According to HSE06, Hg3Cd3S5Se in P3m1, No. 156 has a calculated band gap of 0.64 eV.
At the HSE06 level, C7Si in R3m shows a calculated band gap of 1.97 eV.
According to HSE06, CuAlGaS3Br in Cm, No. 8 has a calculated band gap of 2.49 eV.
According to DD-r2SCANH, B3N2P in I-4m2 (+1.5% biaxial strain in the (110) plane, other dimensions held) has a calculated band gap of 2.28 eV.
At the MACE-MPA-0 (machine-learned potential) level, Ni3Pb in P6_3/mmc, No. 194 shows a bulk modulus of 115 GPa.
According to HISS, R-Nb2O5 (uniaxial [001] strain of -3%) has a volume of 13.4 Å³ per atom. In the lab, unstrained Nb2O5 (C2/m) shows a volume of 14.64 Å³/atom (diffraction).
At the MS1 level, thortveitite (Sc2Si2O7) in C2/m (-1.2% biaxial strain in the (001) plane) shows a volume of 11.6 Å³ per atom. Experimentally, unstrained Sc2Si2O7 (C2/m) has a volume of 11.47 Å³/atom (diffraction).
According to r²SCAN, BeInAlTe4 in I-4, No. 82 has a hole mass (harmonic mean over directions) of 0.318 m_e, a shear modulus (Hill average) of 21.29 GPa, a Young's modulus (Hill average) of 53.31 GPa, an elastic constant C11 of 53.42 GPa, an elastic constant C12 of 23.90 GPa and an elastic constant C13 of 27.96 GPa.
According to BEEF-vdW, In5GaAsPSb4 in Cm, No. 8 (remark: without LO-TO splitting) has a top optical phonon of 273 cm⁻¹.
At the r2SCAN+D4 level, Rb2Ra2S3 in C2/m (remark: doubtful) shows a hole mass (harmonic mean over directions) of 1.173 m_e.
At the HSE06 level, AlAsO4 in I-4 (+3% biaxial strain in the (001) plane) shows a lattice constant a of 5.316 Å, a lattice constant c of 7.470 Å, a density of 2.610 g/cm³, a mean distance to the nearest neighbour of 1.687 Å, a longest distance from O to its first shell of neighbours of 1.747 Å and a strain normal to the (001) plane of -1.759 %. In the lab, unstrained AlAsO4 (trigonal, P3121) shows a density of 3.36 g/cm³ (293 K, X-ray density).
According to PET-MAD-S 1.6 (machine-learned potential), ordered InP0.8Sb0.2 in I-4, No. 82 has a volume of 27.3 Å³ per atom.
According to LAK, MnFeInGa in Pmmm, No. 47 (-1% biaxial strain parallel to (010)) has a density of states within about 0.2 eV of the Fermi level of 0.353 states/eV per atom, a mean Fermi velocity of 6.620 10⁵ m/s, a spin polarisation near the Fermi level of -17.27 % and a largest spin moment on one atom of 3.655 μB.
At the HSE06 level, MoCo4Al3 in P4/mmm, No. 123 shows an elastic constant C13 of 57.95 GPa, an elastic constant C33 of 212.7 GPa, an elastic constant C44 of 117.1 GPa, a largest spin moment on one atom of 1.219 μB, a Poisson's ratio (Hill average) of 0.144 and a longitudinal speed of sound in a polycrystal of 5.870 km/s.
According to LDA, TiPtCu2 in Cmcm, No. 63 (remark: doubtful: it includes the strain energy of another functional's geometry) has an energy of formation of -0.38 eV per atom.
According to r²SCAN, ordered PtIn0.2Al0.8 in P4/mmm, No. 123 has a density of 13.16 g/cm³, a mean distance to the nearest neighbour of 2.645 Å, a lattice constant a of 3.146 Å, a lattice constant c of 15.28 Å and a mean distance from the Pt site to its first shell of neighbours of 2.781 Å.
According to PBEsol, Ag2CuAl in P4mm has a resistivity times mean free path, ρλ (mean over directions) of 9.535 10⁻¹⁶ Ω m², a resistivity times mean free path, ρλ (in the basal plane) of 9.102 10⁻¹⁶ Ω m², a resistivity times mean free path, ρλ (along c) of 10.54 10⁻¹⁶ Ω m², a Poisson's ratio (Hill average) of 0.367, a longitudinal speed of sound in a polycrystal of 4.504 km/s and a transverse speed of sound in a polycrystal of 2.066 km/s.
According to optB88-vdW, NbIr3 in Pm-3m (+3% uniaxial strain along [111]) has a lowest optical phonon at the zone centre (negative if imaginary) of 103.1 cm⁻¹.
According to vdW-DF-cx, Sr2TlInBr6 in R3 has a mean electron mass of 1.30 electron masses.
At the HSE06 level, CrPb2 in I4/mmm, No. 139 (remark: not the ground state; doubtful: it relaxed to a cell whose proportions differ from the given one's by over 8%) shows a lowest optical phonon at the zone centre (negative if imaginary) of 49.12 cm⁻¹.
At the SevenNet-0 (machine-learned potential) level, AuCd2InS4 in I-42m shows a volume of 25.9 Å³ per atom.
According to r²SCAN, Sn2Ge4SiC in Fmm2, No. 42 (uniaxial [001] strain of +1.6%) has a lowest optical phonon at the zone centre (negative if imaginary) of 83.60 cm⁻¹.
According to SevenNet-l3i5 (machine-learned potential), BaLiN in I4mm, No. 107 has a lowest optical phonon at the zone centre (negative if imaginary) of -151.0 cm⁻¹.
At the PET-MAD-S 1.6 (machine-learned potential) level, Cd3HgSe3Te in P3m1 shows a mean lattice thermal conductivity at 300 K of 1.519 W/(m K), a lattice thermal conductivity across the c axis at 300 K of 1.593 W/(m K), a lattice thermal conductivity along the c axis at 300 K of 1.371 W/(m K) and a mean lattice thermal conductivity at 300 K with a single isotope of each element of 1.529 W/(m K).
At the PBEsol+D3(BJ) level, AlSiO3 in P-31m, No. 162 shows an energy of formation of -2.84 eV per atom.
According to PBEsol, VTaC in P2_1/m, No. 11 (in the TiTaC lattice) has a density of states within about 0.2 eV of the Fermi level of 0.496 states/eV per atom, a Drude plasma energy (mean over directions) of 2.421 eV and a resistivity times mean free path, ρλ (mean over directions) of 25.89 10⁻¹⁶ Ω m².
At the HSE06 level, Mg2La2Ag3AuIn2 in C2, No. 5 shows a volume of 24.1 Å³ per atom.
At the LDA level, CsSrP in P4/nmm, No. 129 shows a hole mass (harmonic mean over directions) of 0.995 m_e, a shear modulus (Hill average) of 9.68 GPa, a Young's modulus (Hill average) of 25.59 GPa, an elastic constant C11 of 42.82 GPa and an elastic constant C12 of 9.58 GPa.
According to WC, BaSrAg2S2Se in Cm (at 3 GPa) has a volume of 24.6 Å³ per atom.
At the PET-OMat-S (machine-learned potential) level, NaLuS2 in R-3m shows a mean lattice thermal conductivity at 300 K of 3.889 W/(m K), a lattice thermal conductivity across the c axis at 300 K of 4.777 W/(m K), a lattice thermal conductivity along the c axis at 300 K of 2.113 W/(m K) and a mean lattice thermal conductivity at 300 K with a single isotope of each element of 3.899 W/(m K).
At the WC level, ZrTa3C4 in Pm-3m, No. 221 shows a density of states within about 0.2 eV of the Fermi level of 0.291 states/eV per atom.
At the optB88-vdW level, AlLa2Y in P4/mmm, No. 123 shows a density of states within about 0.2 eV of the Fermi level of 1.405 states/eV per atom and a mean Fermi velocity of 2.831 10⁵ m/s.